First-principles data

YLuSi2O7 in C2 was studied in DFT-PBEsol, where its formation energy per atom equals -3.37 eV/atom.
dhcp Al was studied in EAM (force field), where its volume equals 16.9 Å³ per atom. Experimentally, Al (Fm-3m) has a volume of 16.41 Å³/atom (diffraction).
W2MoCrN4 in P3m1 ((10-10) biaxial strain, ε∥ = +2%, ε⊥ = 0) was studied in DFT-PBE (remark: doubtful), where its density of states within about 0.2 eV of the Fermi energy equals 0.495 states/eV per atom, its strain-induced change in total energy equals 19.81 meV/atom and its mean in-plane stress σ∥ (positive = tensile) equals 15.65 GPa.
Within revPBE, a two-dimensional crystal of GaSe (-2% in-plane biaxial strain) is found to have an IP of 5.81 eV.
Within DFT-PBEsol, FeBiAsS in P4/nmm is found to have a magnetic moment per atom of 0.51 μB per atom.
Cu2O in Pn-3m (+1.2% biaxial strain in the (001) plane) was studied in DFT-r2SCAN, where its volumetric mass density equals 6.140 g/cm3, its average nearest-neighbor distance equals 1.846 Å, its shortest bond length from Cu to its first coordination sphere equals 1.846 Å, its longest Cu bond length in the first coordination shell equals 1.846 Å and its ε⊥ (normal to the (001) plane) equals -2.047 %. Experiment gives unstrained Cu2O (cubic, Pn-3m) a density of 6 g/cm³.
Pb2TiSnO6 in Pmm2 (under 6 GPa) was studied in DFT-PBEsol, where its longest Sn bond length in the first coordination shell equals 2.070 Å and its change in cell volume equals -4.279 %.
Within PET-OMAD-S (machine-learned potential), Ga7AlAs8 in Cm (biaxially strained by -2% in the (100) plane) is found to have a strain-induced change in total energy of 8.612 meV/atom and a mean in-plane stress σ∥ (positive = tensile) of -3.128 GPa.
MgHfO3 in Pnma was studied in MACE-MPA-0 (machine-learned potential), where its formation energy per atom equals -3.28 eV/atom.
Within MACE-MPA-0 (machine-learned potential), Na2ZnSiO4 in C2221 is found to have a frequency of the lowest Γ-point optical mode (negative values denote imaginary frequencies) of 44.48 cm-1.
Fe in Im-3m ((001) biaxial strain, ε∥ = +1.6%, ε⊥ = 0) was studied in DFT (LDA), where its theoretical electronic band gap equals 0.00 eV. As measured, unstrained Fe (Im-3m) has a band gap of 0 eV (a metal, no gap).
Within revPBE, Ta2NbWC4 in R3m ([1-100], [11-20] shear strain component = +1.5%) is found to have a density of states within about 0.2 eV of the Fermi energy of 0.344 states/eV per atom.
Within DFT-PBEsol, RuNiCu3 in I4mm (biaxially strained by -1.6% in the (110) plane) is found to have a density of states within about 0.2 eV of the Fermi energy of 1.000 states/eV per atom, a strain-induced change in total energy of 4.531 meV/atom and a mean in-plane stress σ∥ (positive = tensile) of -3.850 GPa.
Within GFN1-xTB (tight binding), W2Mo2S3Se5 in P3m1 is found to have a theoretical electronic band gap of 0.74 eV.
Within PET-OMat-S (machine-learned potential), MgCoO2 in Pmmm (biaxially strained by +1% in the (100) plane) is found to have a volume of 9.9 Å³ per atom.
CrTaO4 in I41md (spins alternating (001) planes) was studied in DFT-PBE, where its magnetic moment per atom equals 0.00 μB per atom.
Within DFT-PBE, Al3PAs2 in P3m1 is found to have an electron effective mass of 0.33 m_0.
tetragonal CsO2 in I4/mmm was studied in DFT-PBE, where its basal-plane resistivity scaling figure of merit (ρ0λ) equals 24.79 10⁻¹⁶ Ω m² and its c-axis resistivity scaling figure of merit (ρ0λ) equals 8.857 10⁻¹⁶ Ω m².
Within DFT-PBE, alpha-Sn in Fd-3m (remark: without LO-TO splitting) is found to have a highest-frequency Γ mode without LO–TO splitting of 176 cm-1. When Sn (diamond cubic (alpha-Sn), Fd-3m) is measured, the highest zone-centre phonon is 198 cm⁻¹ (film, 300 K, Raman spectroscopy).
Within DFT-PBEsol, a sheet of W2Mo2Se3STe4 (remark: doubtful) is found to have an E_vac − E_CBM of 4.30 eV.
Within PET-OMAD-S (machine-learned potential), rock-salt InN (input structure: Cmcm, No. 63) is found to have a volume of 12.6 Å³ per atom. Measurements on InN (P63mc) find a volume of 15.39 Å³/atom (diffraction).
Within GLLB-SC, MgZn3O4 in P3m1 ((0001) biaxial strain, ε∥ = +1.6%, ε⊥ = 0) is found to have an electron effective mass of 0.29 m_0.
Within DFT-PBE, MgCdZn2O4 in P3m1 (+1.5% biaxial strain in the (11-20) plane) is found to have a strain-induced change in total energy of 2.723 meV/atom and a mean in-plane stress σ∥ (positive = tensile) of 2.576 GPa.
Fe2CoNi2 in R-3m was studied in DFT-PBEsol, where its magnetic moment per atom equals 1.57 μB per atom.
HfAg3 in Pm-3m was studied in DFT (LDA), where its formation energy per atom equals 0.20 eV/atom.
Within DFT-PBEsol, antiperovskite La3InN (biaxially strained by -1% in the (001) plane) is found to have a density of states within about 0.2 eV of the Fermi energy of 0.515 states/eV per atom, a strain-induced change in total energy of 2.789 meV/atom and a mean in-plane stress σ∥ (positive = tensile) of -1.682 GPa.
Within DFT-r2SCAN, In5P3As2 in R3m (remark: doubtful: it includes the strain energy of another functional's geometry) is found to have a formation energy per atom of -0.37 eV/atom.
Within HSE06@PBE, K2CO3 in P63/mmc is found to have a theoretical minimum direct band gap of 5.339 eV.
Within DFT-PBEsol, ferroelectric LiTaO3 in R3c (under uniaxial strain of +1% in the [11-20] direction) is found to have a theoretical minimum direct band gap of 3.690 eV. In the lab, unstrained LiTaO3 (R3c) shows a smallest direct gap of 4.9 eV (298 K).
SnSi7 in Amm2 was studied in HSE06@PBE, where its theoretical minimum direct band gap equals 0.840 eV.
4H-SiC was studied in DFT (LDA), where its volume equals 10.2 Å³ per atom. Experiment gives SiC (R3m) a volume of 10.36 Å³/atom (diffraction).
TiMoS2Se2 in P3m1 (+0.5% uniaxial strain along [11-20]) was studied in DFT (LDA), where its volume equals 18.7 Å³ per atom.